Al8BaCa [C2/m] / GGA-PBE / crystal density: 2.892 g cm⁻³ / mean NN distance: 2.809 angstrom / lattice constant a: 6.343 angstrom / b-axis lattice constant: 11.29 angstrom / cell parameter along the c axis: 6.309 angstrom / cell angle beta (conventional cell): 90.84 deg
Al2NiTi [P3m1] / EAM (force field) / modulus of rigidity (Hill average): 29.15 GPa / aggregate Young's modulus Y (VRH): 77.98 GPa / elastic stiffness constant C11: 137.2 GPa / elastic stiffness constant C12: 74.23 GPa / elastic stiffness constant C13: 47.15 GPa / elastic stiffness constant C33: 117.8 GPa
AgAl [R-3m], R-3m before relaxation / LAK (remark: doubtful) / Fermi velocity averaged over the Fermi surface: 9.230 10⁵ m/s
Ga2PAs [F-43m] / LDA / total energy with respect to the R3m-ordered phase: -0.003 meV atom⁻¹
L21 AlCrMn2 [Fm-3m] / GGA-PBEsol (remark: doubtful) / crystal density: 6.932 g cm⁻³ / mean NN distance: 2.449 angstrom / lattice constant a: 5.656 angstrom / mean bond length between the Mn site and its 8 nearest neighbours: 2.449 angstrom
O2Ti-II [Pbcn], uniaxial [001] strain of +1.6% / MACE-MPA-0 (machine-learned potential) (remark: without LO-TO splitting) / highest Γ-point phonon frequency: 789 cm⁻¹ [observed: unstrained O2Ti (rutile, P42/mnm): highest zone-centre phonon = 826 cm⁻¹ (Raman)]
SSeSn [P63mc], ε_biax = +1.6% in the (0001) plane, all other strains zero / GW (G0W0 from PBE) / computed minimum direct band gap: 1.510 eV
body-centered cubic Mo / GGA-PBEsol / N(E) within ~0.2 eV of E_F: 0.599 states/eV per atom / Fermi velocity averaged over the Fermi surface: 8.184 10⁵ m/s / modulus of rigidity (Hill average): 126.2 GPa / aggregate Young's modulus Y (VRH): 329.3 GPa / elastic stiffness constant C11: 501.6 GPa / elastic stiffness constant C12: 170.8 GPa [observed: shear modulus = 125 GPa (bcc, polycrystal), Young's modulus = 324 GPa (bcc, 298 K), C11 = 463.7 GPa (bcc, 298 K), C12 = 163 GPa (body-centered cubic, quoted earlier experiment)]
CoCuPd [P-3m1], biaxially strained by +0.75% in the (0001) plane / LAK / total magnetic moment per atom: 0.72 μB per atom
ZnCo2Ge [Fm-3m] / r²SCAN / volume per atom: 11.4 Å³ per atom
CdSb [Pbca], biaxially strained by -2% in the (010) plane / GGA-PBE / computed bandgap: 0.00 eV [observed: unstrained CdSb (Pbca): band gap = 0.45 eV (300 K, quoted from Ermanis and Miller)]
GeN2Tl [P63/mmc], at a pressure of 1.5 GPa / GGA-PBEsol / volume per atom: 15.9 Å³ per atom
Au4C2Ge [R3m], at a pressure of 3 GPa / LDA / computed bandgap: 0.00 eV
Ni7Sn4 [P-6m2] / PET-OMat-S (machine-learned potential) / formation energy per atom: -0.18 eV atom⁻¹
Eu6FeNiTl [Immm] / PBE+U / lattice constant a: 10.20 angstrom / b-axis lattice constant: 10.60 angstrom / cell parameter along the c axis: 10.98 angstrom
CuGaSTe [R3m] / HSE / computed minimum direct band gap: 1.533 eV